IrPdTi₂SiGe (space group Pm, #6), (1+1) SL; SevenNet-l3i5 (machine-learned potential); highest Γ-point phonon frequency of the simulation cell: 376.6 1/cm
TaPt3 (space group P-6m2); r2SCAN+SOC; average volume per atom: 15.9 Å3/atom; vs experimental value: TaPt3 (Pmmn): volume = 15.39 Å³/atom (diffraction)
CdAgScP₂ (space group P3m1, #156); WC (remark: doubtful: it includes the strain energy of another functional's geometry); formation energy from the elements: -0.56 eV/atom
Hf2ZrSnS7Te (space group Pm), 2 + 2 superlattice; r2SCAN+D3(BJ); DOS near EF (about ±0.4 eV): 0.083 states/eV per atom